Calculated properties

CdNaAs(010) (space group Pnma) (8.9 Å thick film) was studied in HSE, where its computed E_g equals 0.68 eV.
Ti substituting for Hf (TiHf) (4-fold site) in NbHf3CN2 (space group I4mm) (1 of 15 replaced) was studied in r²SCAN, where its energy of substitution equals -0.06 eV.
Within r²SCAN, Hg substituting for Ag (HgAg) (next to 4 Ag and 8 Pd) in CuAg3Pd4 (space group C2/m) (1 of 12 replaced) is found to have a D(E) averaged from about 0.4 eV below to about 0.4 eV above E_F of 0.503 states/eV per atom.
Within BEEF-vdW, a neutral Sc-on-Co antisite in Sc3CoZn2 (space group P4/mmm) (24-atom cell) (remark: doubtful) is found to have a net μ_spin per cell of 0.166 μB.
Al substituting for Sn (AlSn) (next to 3 Si and 1 Sn) in Sn3Ge2Si7 (space group Cm) (11.1% Al doping) was studied in HSE, where its D(E) averaged from about 0.4 eV below to about 0.4 eV above E_F equals 0.042 states/eV per atom.
Within CHGNet 0.3.0 (machine-learned potential), Mg8PSe7 (space group Imma) (middle pair) is found to have a binding energy E_b of the defect pair (negative for attraction) of 0.057 eV.
The (100) surface of SrMg2InSn (space group I4mm) (7.0 Å film) was studied in PET-MAD-S 1.6 (machine-learned potential), where its surface energy γ equals 0.85 J m⁻².
AlCr3Zn2Se8 (space group R-3m) was studied in GGA-PBEsol, where its net magnetization equals 0.64 μB per atom.
Within r²SCAN, Ba2Li4As3P (space group Amm2) is found to have an enthalpy of formation of -1.00 eV per atom.
Within r²SCAN, Fe6Ta7 (space group R-3m) is found to have a net magnetization of 0.86 μB per atom.
Within GGA-PBEsol, the (001) surface of Fe3Pt2Pd (space group P2/m) (19.6 Å film) is found to have a work function of 5.12 eV.
Within r²SCAN, Ca substituting for Mg (CaMg) (2-fold site) in Au2Mg5Ba (space group Immm) (1 of 20 replaced) is found to have a D(E) averaged from about 0.4 eV below to about 0.4 eV above E_F of 0.534 states/eV per atom.
Within GGA-PBEsol, Bi substituting for As (BiAs) in Sr2As (space group I4/mmm) (1 of 10 replaced) is found to have an energy of substitution of 0.42 eV.
ZnRbP(11-20) (space group P63/mmc) (6.1 Å thick film) was studied in r2SCAN+D4, where its conduction band minimum below the vacuum level equals 2.36 eV.
Within MACE-MPA-0 (machine-learned potential), Y3PtAl3Ge2 (space group P-62m) is found to have a shear modulus (VRH average) of 44.94 GPa, an aggregate Young's modulus Y (VRH) of 114.5 GPa, a second-order elastic constant C11 of 116.9 GPa, a second-order elastic constant C12 of 59.20 GPa, a second-order elastic constant C13 of 59.51 GPa and a second-order elastic constant C33 of 182.4 GPa.
Mn2TaB4 (space group Immm) was studied in HISS, where its D(E) averaged from about 0.4 eV below to about 0.4 eV above E_F equals 0.202 states/eV per atom, its spin polarisation of the electronic states near the Fermi level equals 6.24 % and its maximum spin magnetic moment on a single atom equals 3.111 μB.
When TlTi2C (P63/mmc) is measured, a = 3.15, c = 13.98 Å (MAX phase). Within r²SCAN, TlTi2C MAX phase is found to have a unit cell dimension a of 3.164 Å and a length of lattice vector c of 14.12 Å.
Within GGA-PBEsol, a sheet of CaS2O6 is found to have an ionisation energy of 8.27 eV.
Mo2Sb3 (space group C2/m) was studied in optB88-vdW (remark: doubtful: the average over energy may be far from the value at the Fermi level itself, and can even change the other way), where its D(E) averaged from about 0.4 eV below to about 0.4 eV above E_F equals 0.494 states/eV per atom.
Within GGA-PBEsol, a neutral Rb vacancy in Rb2MgMnF6 (space group P4/mmm) (30-atom cell) (remark: not the ground state) is found to have a net μ_spin per cell of 14 μB and a maximum spin magnetic moment on a single atom of 4.122 μB.
Within SCAN+rVV10, a neutral native Ni interstitial (Ni_i) in NiTi4Zr3Si8 (space group Pm) (supercell of 32 atoms) (remark: doubtful: the average over energy may be far from the value at the Fermi level itself, and can even change the other way) is found to have a D(E) averaged from about 0.4 eV below to about 0.4 eV above E_F of 0.415 states/eV per atom.
Within LDA+U, Mn substituting for Mg (MnMg) (site 1 of 3) in modified spinel dimagnesium silicate (1 of 8 replaced) is found to have a net μ_spin per cell of 5 μB and a maximum spin magnetic moment on a single atom of 4.590 μB.
Within r²SCAN, neutral Se on the Te site (SeTe) in Ca2SeTe (space group P4/mmm) (supercell of 32 atoms) is found to have an average outward relaxation of the first-neighbor shell around the defect of -0.088 Å and a displacement d_max of the most displaced host atom of 0.090 Å.
Within GGA-PBEsol, Mo4N3 (space group Imm2) is found to have an enthalpy of formation of -0.55 eV per atom.
Within GGA-PBEsol, a neutral Pt vacancy in a sheet of SnPt2O6 (27-atom cell) (remark: doubtful) is found to have a conduction band minimum below the vacuum level of 7.45 eV.
When ZnS0.2Se0.8 (P63mc) is measured, the band gap is 2.84 eV (nanostructure, UV-vis absorption edge). I substituting for Se (ISe) in Zn5SSe4 (space group I-4) (1 of 16 replaced) was studied in WC, where its computed width of the largest electronic gap close to E_F equals 1.444 eV and its computed energy of the lowest unoccupied state relative to the highest occupied state equals 0.000 eV.
A neutral Hf vacancy in Co6Hf2ZrSi6 (space group C2/m) (30-atom cell) was studied in GGA-PBEsol, where its D(E) averaged from about 0.4 eV below to about 0.4 eV above E_F equals 0.535 states/eV per atom.
Within PBEsol+DMFT, Al6NiCo(11-20) (space group R3m) (4.1 Å thick film) is found to have a largest paramagnetic-state d-shell local moment at long times of 1.394 μB, a maximum instantaneous local moment of a d shell of 1.772 μB and a ratio of the quasiparticle effective mass to the band mass of 2.850.
Within WC, a neutral Te-site vacancy (VTe) (site 2 of 2) in a sheet of Mo5Se8Te2 (supercell of 30 atoms) (remark: doubtful) is found to have a conduction band minimum below the vacuum level of 4.45 eV.
Within HSE, Sn3Au3In(10-11) (space group R-3) (13.1 Å thick film) is found to have a computed E_g of 0.00 eV.
Within SG4, PtMgBaGe2(100) (space group I-4m2) (8.8 Å thick film) is found to have a D(E) averaged from about 0.2 eV below to about 0.2 eV above E_F of 0.506 states/eV per atom.
AgPt12Mg3 (space group P4/mmm) was studied in HSE, where its D(E) averaged from about 0.4 eV below to about 0.4 eV above E_F equals 0.619 states/eV per atom.